formula & space group & case & theory & remark & result & expt. \\
\hline
HfZr2NbO8 & Pmm2 & +0.8% uniaxial strain along [001] & PBEsol & - & computed band gap 0.0 eV & - \\
cubic CsMnF3 & Pm-3m, cubic & at the lattice parameters of RbMnF3 & PBE+U & - & largest spin moment on one atom 4.542 μB & unstrained CsMnF3 (Pm-3m): ordered moment = 4.77 μB (for Mn, 10 K, neutron powder diffraction) \\
CuInO2 & P4mm & - & rSCAN & doubtful: it includes the strain energy of another functional's geometry & formation energy -0.9 eV per atom & - \\
hexagonal WMoS2Se2 & P-6m2, hexagonal & pressure: 6 GPa & PBE+D3(BJ) & - & volume 17 Å³ per atom & - \\
Mn2AsPS6 & - & 2D form & SCAN & doubtful & electron affinity 5.5 eV & - \\
tetragonal MoAs & I41md, tetragonal & at the lattice parameters of NbAs & PBEsol & - & mean distance to the nearest neighbour 2.606 Å; mean distance from the Mo site to its 6 nearest neighbours 2.607 Å & - \\
monoclinic Pt5PdGe2Si & Pm, monoclinic & - & PBEsol & - & computed band gap 0.0 eV & - \\
Si5GeN8 & Pm & +1.5% uniaxial strain along [100] & PET-MAD-S 1.6 (machine-learned potential) & - & volume 11 Å³ per atom & - \\
orthorhombic Ti3Zn & Pmm2, orthorhombic & - & WC & - & volume 16 Å³ per atom & - \\
NaSr2LaTi4O12 & P-42m & -0.8% biaxial strain in the (001) plane & PBE & - & strain normal to the (001) plane 0.577 % & - \\
Zn4S2SeTe & Pmm2 & - & MACE-MPA-0 (machine-learned potential) & without LO-TO splitting & highest zone-center phonon frequency 280 cm⁻¹ & - \\
CuAu-I-type PtMn & - & shear strain of +4.5% between the [100] and [001] directions & r²SCAN & - & net magnetic moment 0.0 μB per atom & - \\
rhombohedral SbFeNi2O6 & R3, rhombohedral & (0001) in-plane biaxial strain of -2% & PBE & doubtful & net magnetic moment 0.5 μB per atom & - \\
SnSiO4 & P2 & -2.4% biaxial strain in the (100) plane & PBEsol & - & energy relative to the unstrained cell 3.287 meV/atom; mean in-plane stress, positive in tension -1.254 GPa & - \\
trigonal CdMgS2 & P3m1, trigonal & - & PBEsol & - & density 3.518 g/cm³; mean distance to the nearest neighbour 2.474 Å; lattice constant a 4.070 Å; lattice constant c 13.22 Å; mean distance from the Mg site to its 4 nearest neighbours 2.461 Å & - \\
monoclinic NaBiS2 & C2/m, monoclinic & - & PBEsol & - & energy relative to the I41/amd order -21.45 meV/atom & - \\
rhombohedral Al7PAs6 & R3, rhombohedral & - & PET-MAD-S 1.6 (machine-learned potential) & - & volume 23 Å³ per atom & - \\
tetragonal HfGeZrTiO8 & I-4, tetragonal & (001) plane strained biaxially by +2.4%, remaining dimensions unchanged & PBEsol & - & hole mass (harmonic mean over directions) 2.315 m_e; energy relative to the unstrained cell 19.85 meV/atom; mean in-plane stress, positive in tension 12.60 GPa & - \\
rhombohedral SiGe & R3m, rhombohedral & (0001) plane strained biaxially by +1%, remaining dimensions unchanged & r²SCAN & - & energy relative to the unstrained cell 2.854 meV/atom; mean in-plane stress, positive in tension 2.095 GPa & - \\
trigonal Cd2Hg2S3Se & P3m1, trigonal & (10-10) in-plane biaxial strain of +2% & LDA & - & energy relative to the unstrained cell 4.371 meV/atom; mean in-plane stress, positive in tension 1.382 GPa & - \\
orthorhombic NbZr2O6 & Immm, orthorhombic & (001) plane strained biaxially by -2.4%, remaining dimensions unchanged & LAK & - & density of states within about 0.2 eV of the Fermi level 0.644 states/eV per atom; energy relative to the unstrained cell 25.48 meV/atom; mean in-plane stress, positive in tension -15.36 GPa & - \\
tetragonal AlNbO4 & P-4m2, tetragonal & - & LAK & - & computed smallest direct gap 2.578 eV & - \\
CuAlTe2 & - & 2D form & HSEsol & - & computed band gap 2.0 eV & - \\
sinoite (Si2N2O) & - & pressure: 20 GPa & PET-MAD-S 1.6 (machine-learned potential) & - & volume 10 Å³ per atom & Si2N2O (Cmc21) at ambient pressure: volume = 11.70 Å³/atom (diffraction) \\
rhombohedral Mg2SSe & R3m, rhombohedral & - & r²SCAN & - & density 2.712 g/cm³; mean distance to the nearest neighbour 2.483 Å; lattice constant a 4.111 Å; lattice constant c 40.07 Å; mean distance from the Mg site to its 4 nearest neighbours 2.514 Å & - \\
AgInBi2 & P-6m2 & - & SCAN & - & volume 28 Å³ per atom & - \\
trigonal ScGa4AlN6 & P3m1, trigonal & - & PBE & - & hole mass (harmonic mean over directions) 0.671 m_e & - \\
trigonal In3GaTeSe3 & P3m1, trigonal & - & GW (G₀W₀@PBE) & - & computed band gap 0.5 eV & - \\
β-tridymite SiO2 & P63/mmc & -0.8% uniaxial strain along [0001] & PET-OMAD-S (machine-learned potential) & - & energy relative to the unstrained cell 0.678 meV/atom; uniaxial stress, positive in tension -1.581 GPa & - \\
InAlSb2 & P-4m2 & +1% biaxial strain in the (110) plane & MACE-MPA-0 (machine-learned potential) & - & volume 33 Å³ per atom & - \\
orthorhombic Hf2ZrSe6 & Immm, orthorhombic & - & PBE & - & density of states within about 0.2 eV of the Fermi level 0.320 states/eV per atom & - \\
cubic PbTiO3 & Pm-3m & started as Pm-3m & PBE+U & - & elastic Debye temperature 494.6 K & PbTiO3 (P4mm): Debye temperature = 337 K (polycrystal, calorimetric, specific heat) \\